Computed values

Calculations on ordered In₀.₅Al₀.₅N (R3m) with DFT-LDA yield a lattice constant a of 3.277 Å, a lattice constant c of 16.28 Å, a density of 5.587 g/cm³ and a mean distance to the nearest neighbour of 1.938 Å. Calculations on CsCu₂Br₃ (Cmcm) with GGA-PBE yield a volume of 32.5 Å³ per atom. As measured, it has a volume of 29.52 Å³/atom (diffraction). With rev-vdW-DF2, we obtain for Hf8C5 (R-3m) (+2% biaxial strain in the (0001) plane, other dimensions held) a calculated band gap of 0.00 eV. With HSE06@PBE, we obtain for molybdic oxide-II (+1.6% strain applied along the [010] axis) a calculated band gap of 3.30 eV. Experiment gives unstrained MoO3 (orthorhombic alpha-MoO3, Pnma) a band gap of 3.2 eV. Calculations on rock salt zirconium mononitride (Fm-3m) (biaxial ε∥ = -1.5%, (001) plane) with GGA-PBE yield a calculated band gap of 0.00 eV. Experiment gives unstrained ZrN (NaCl type, Fm-3m) a band gap of 0 eV (a metal, no gap). Calculations on niobium iron antimonide half-Heusler with WC yield a calculated band gap of 0.51 eV. Measurements on it find a band gap of 0.41 eV (room-temperature FTIR reflectance). With GGA-PBEsol, we obtain for Ti₄RuNi₃Si₄ (Pm) a formation energy of -0.88 eV per atom. With GGA-PBE, we obtain for RuCoAs (Pnma) a formation energy of -0.01 eV per atom. With PBE+U, we obtain for KMnW₂O₈ (P-1) a magnetic moment of 0.00 μB per atom. Calculations on CdZn₆Se₂Te₅ (R3m) with GGA-PBE yield a volume of 28.7 Å³ per atom. Calculations on TaW6 (Fmmm) with SevenNet-l3i5 (machine-learned potential) yield a shear modulus (Hill average) of 77.70 GPa and a Young's modulus (Hill average) of 214.1 GPa. With r2SCAN meta-GGA, we obtain for ordered Cs₀.₅Li₃.₅FeO₃ (C2/m) a magnetic moment of 0.00 μB per atom.